[LDA] PbBi2O4 (R-3m): lowest optical phonon at the zone centre (negative if imaginary) = 42.79 cm⁻¹
[HSE12s] NaGaSe2O8 (C2/m): computed smallest direct gap = 5.791 eV, shear modulus (Hill average) = 28.53 GPa, Young's modulus (Hill average) = 68.52 GPa, Poisson's ratio (Hill average) = 0.201, longitudinal speed of sound in a polycrystal = 4.394 km/s, transverse speed of sound in a polycrystal = 2.688 km/s
[PBEsol] Ni2CuGa (P4/mmm), +6.75% shear strain between [110] and [001] (remark: doubtful): mean Fermi velocity = 3.801 10⁵ m/s
[HSE06] HfNbC (R3m): bulk modulus = 185 GPa
[r2SCAN] Li2RbPSe4 (I-42m): static dielectric constant = 7.4
[BEEF-vdW] Heusler HfPd2Sn (remark: without LO-TO splitting): highest zone-center phonon = 140 cm-1
[PET-OMat-S (machine-learned potential)] YPd2Ge2 (I4/mmm), +1% uniaxial strain along [100], other dimensions held: lowest optical phonon at the zone centre (negative if imaginary) = 77.33 cm⁻¹
[N12] hexagonal titanium diboride (remark: doubtful): Drude plasma energy (along c) = 3.280 eV
[PBE0] GaAsSSe3 (P1): lowest optical phonon at the zone centre (negative if imaginary) = 49.90 cm⁻¹
[r2SCAN] BaPtSnSi2 (I4mm): volume = 22.3 Å³/atom
[N12-SX] Mg3Zn3S2Te3Se (Cm), +1% uniaxial strain along [010]: computed smallest direct gap = 2.631 eV
[TPSS] In4GaAs2Bi3 (R3m) (remark: doubtful: it includes the strain energy of another functional's geometry): formation energy = 0.01 eV/atom
[BLYP] D03 triiron silicide: density of states within about 0.2 eV of the Fermi level = 0.716 states/eV per atom, mean Fermi velocity = 2.886 10⁵ m/s, spin polarisation near the Fermi level = -22.19 %, largest spin moment on one atom = 2.495 μB [lab value: ordered moment = 1.35 μB (DO3 ordered, for Fe, polarized neutron diffraction)]
[HSE06] Mg3Y3PtSi2 (P-62m): computed band gap = 0.00 eV
[r2SCAN+D3(BJ)] ordered AgIn0.5Ga0.5O2 (R-3m), 1 + 1 superlattice: hole mass (harmonic mean over directions) = 0.789 m_e
[PBEsol] ordered Mg0.25Zn0.25Cd0.5Te0.25Se0.75 (Cm): longitudinal speed of sound in a polycrystal = 3.745 km/s, transverse speed of sound in a polycrystal = 1.807 km/s, elastic Debye temperature = 200.1 K